Computed values

When tetragonal KLi2SbSe4 (space group I-42m, #121) is calculated with mBEEF, the hole mass (harmonic mean over directions) is 2.774 m_e.
When rhombohedral ScAsS3 (space group R3c, #161) is calculated with PBEsol, the elastic constant C13 is 12.25 GPa, the elastic constant C33 is 34.64 GPa, the elastic constant C44 is 19.92 GPa, the Poisson's ratio (Hill average) is 0.220, the longitudinal speed of sound in a polycrystal is 3.811 km/s and the transverse speed of sound in a polycrystal is 2.282 km/s.
We ran r2SCAN+SOC on AgCuIn (space group I4mm) (-1.5% biaxial strain in the (100) plane) and found that its volume is 16.8 Å³ per atom.
We ran PBEsol on chalcopyrite-type CuPN2 (-2.4% uniaxial strain parallel to [001]) and found that its static permittivity is 11.0.
When orthorhombic Zr2CoIr3In2 (space group C222, #21) is calculated with HSE06, the calculated band gap is 0.00 eV.
We ran r2SCAN on monoclinic Pd4CuAuSn4 (space group C2/m, #12) and found that its density of states within about 0.4 eV of the Fermi level is 0.289 states/eV per atom, its highest zone-centre vibration of the computed cell is 182.9 cm⁻¹ and its energy of mixing from Pd2AuSn2 and Pd2CuSn2 in the P-3m1 structure is 3.572 meV/atom.
We ran PBEsol on SrPd4O8 (space group R-3m) (remark: without LO-TO splitting) and found that its top optical phonon is 544 cm⁻¹.
We ran PBEsol on tetragonal MnPdCuGe2 (space group I-4m2, #119) and found that its energy of formation is 0.06 eV per atom.
When Cu3Au-type Ni3In is calculated with PBEsol, the net moment is 0.17 μB per atom.
When orthorhombic Cs2PdTe2 (space group Immm, #71) is calculated with r2SCAN, the hole mass (harmonic mean over directions) is 0.790 m_e.
When tetragonal BaEu4La (space group P4/mmm, #123) is calculated with HSE06, the density of states within about 0.2 eV of the Fermi level is 1.068 states/eV per atom, the spin polarisation near the Fermi level is 19.41 %, the shear modulus (Hill average) is 7.05 GPa, the Young's modulus (Hill average) is 17.79 GPa, the elastic constant C11 is 27.89 GPa and the elastic constant C12 is -0.98 GPa.
We ran TPSS on cubic MgSc2Cd (space group Fm-3m, #225) (in the unit cell of MgSc2In) and found that its density of states within about 0.2 eV of the Fermi level is 1.084 states/eV per atom and its mean Fermi velocity is 2.375 10⁵ m/s.
When trigonal CuGaSe2 (copper gallium diselenide) (space group P3m1, #156) is calculated with rev-vdW-DF2, the volume is 23.0 Å³ per atom. Measurements on CuGaSe2 (I-42d) find a volume of 21.76 Å³/atom (293 K, diffraction).
When monoclinic MgPb5SSe5 (space group P2/m, #10) ((001) plane strained biaxially by +4.5%) is calculated with PET-OMat-S (machine-learned potential), the volume is 29.2 Å³ per atom.
When cubic Zn3PtSn8 (space group Pm-3m, #221) is calculated with r2SCAN+SOC, the volume is 24.3 Å³ per atom.
When cubic Sc4PSe3 (space group Pm-3m, #221) ((111) plane strained biaxially by -2%) is calculated with PET-OMAD-S (machine-learned potential), the lowest optical phonon at the zone centre (negative if imaginary) is 74.98 cm⁻¹.
When orthorhombic La2PtCu (space group Amm2, #38) ((100) plane strained biaxially by -2.4%) is calculated with PBEsol (remark: without LO-TO splitting), the top optical phonon is 144 cm⁻¹.
We ran optPBE-vdW on orthorhombic PdSe2 (palladium diselenide) (space group Pbca, #61) (+2% uniaxial strain parallel to [100]) and found that its volume is 21.0 Å³ per atom. In the lab, unstrained PdSe2 (Pbca) shows a volume of 21.20 Å³/atom (diffraction).
When cubic SrAg2Y (space group Fm-3m, #225) is calculated with PET-OMat-S (machine-learned potential) (remark: without LO-TO splitting), the top optical phonon is 136 cm⁻¹.
We ran r2SCAN+SOC on orthorhombic Ti3MoSi2 (space group Fmm2, #42) and found that its density of states within about 0.2 eV of the Fermi level is 0.728 states/eV per atom.
We ran LDA on GaBP2 (space group R3m) (+3% biaxial strain in the (0001) plane) and found that its calculated band gap is 0.58 eV.
We ran PBEsol on NaLi3Cu4S4 (space group C2/m) (remark: doubtful) and found that its mean electronic relative permittivity is 8.271 and its long-wavelength refractive index (mean over directions) is 2.876.
When tetragonal BaFe2C2 (space group I4/mmm, #139) ((001) plane strained biaxially by +1.5%) is calculated with HSE06, the density of states within about 0.2 eV of the Fermi level is 0.196 states/eV per atom, the energy relative to the unstrained cell is 8.313 meV/atom and the mean in-plane stress, positive in tension is 6.419 GPa.
We ran MACE-MPA-0 (machine-learned potential) on Ag2ZnPbTe4 (space group I-42m) (at 2 GPa) (remark: without LO-TO splitting) and found that its top optical phonon is 185 cm⁻¹.